Computed values

DFT-PBEsol gives the silver niobium sulfide AgNbS$_3$ (space group R3c) (+3.6% [1$\bar{1}$00] uniaxial strain) a lattice constant a of 6.486 Å, a lattice constant c of 16.71 Å, a density of 4.994 g/cm³, a mean distance to the nearest neighbour of 2.360 Å, a shortest distance from Nb to its first shell of neighbours of 2.322 Å and a longest distance from Nb to its first shell of neighbours of 2.627 Å.

When CrN (Fm-3m) is measured, the ordered moment is 2.4 μB (for Cr, in the orthorhombic phase below the Néel point, by neutron diffraction). When CrN (Fm-3m) is measured, the Poisson's ratio is 0.22 (film). DFT-PBEsol gives rock-salt CrN (space group Fm$\bar{3}$m) (remark: not the ground state) an elastic constant C12 of 95.30 GPa, an elastic constant C44 of 66.27 GPa, a largest spin moment on one atom of 1.849 μB, a Poisson's ratio (Hill average) of 0.298, a longitudinal speed of sound in a polycrystal of 7.207 km/s and a transverse speed of sound in a polycrystal of 3.868 km/s.

DFT-PBE predicts that the indium gallium aluminum oxide In$_2$GaAlO$_4$ (space group P$\bar{3}$1m) (under biaxial strain of -1.5% in the (0001) plane) has an energy relative to the unstrained cell of 6.578 meV/atom and a mean in-plane stress, positive in tension of -5.428 GPa.

HSE06@PBE gives HfZr$_2$SiO$_8$ (space group Pmmm) a calculated band gap of 3.56 eV.

vdW-DF-cx predicts that a 2D form of SnPt$_2$S$_2$Te$_3$Se has a hole mass (harmonic mean over directions) of 0.835 m_e.

DFT-PBE predicts that the indium gallium nitride InGaN$_2$ (space group Cm) (+0.8% [100] uniaxial strain) has a hole mass (harmonic mean over directions) of 0.144 m_e, an energy relative to the unstrained cell of 0.495 meV/atom and a uniaxial stress, positive in tension of 1.517 GPa.

DFT (LDA) gives the cadmium zinc telluride Cd$_3$ZnTe$_4$ (space group Cm) (+3% (001) biaxial strain, out-of-plane dimension fixed) a mean electron mass of 0.05 electron masses.

DFT (LDA) gives B$_3$NPAs (space group P3m1) a volume of 10.2 Å³ per atom.

DFT (LDA) gives a sheet of GaS (+2.4% biaxial strain in its plane) an energy relative to the unstrained cell of 10.54 meV/atom and a mean in-plane stress, positive in tension of 2.440 N/m.

Experiment gives TiO2 (anatase, I41/amd) a smallest direct gap of 3.5 eV. DFT-r2SCAN gives TiO2 (space group P1) a calculated smallest direct gap of 4.301 eV.

DFT-PBE gives the magnesium zinc oxide Mg$_3$ZnO$_4$ (space group R$\bar{3}$m) a volume of 9.7 Å³ per atom.

DFT-PBE gives the platinum titanium silicide PtTiSi$_2$ (space group Pmn2$_1$) a volume of 15.5 Å³ per atom.

DFT-PBE predicts that HfZrSi2 (space group P21/m) has a shortest distance from Zr to its first shell of neighbours of 2.727 Å and a longest distance from Zr to its first shell of neighbours of 2.913 Å.

DFT-r2SCAN gives Al4Cl7 (space group R-3m) (at 4 GPa) a volume of 22.9 Å³ per atom.

PW91 gives the strontium lead hafnium sulfide SrPbHf$_2$S$_6$ (space group Amm2) a hole mass (harmonic mean over directions) of 0.413 m_e.

PET-OMat-S (machine-learned potential) gives Nb4C3N (space group Pmm2) a volume of 11.6 Å³ per atom.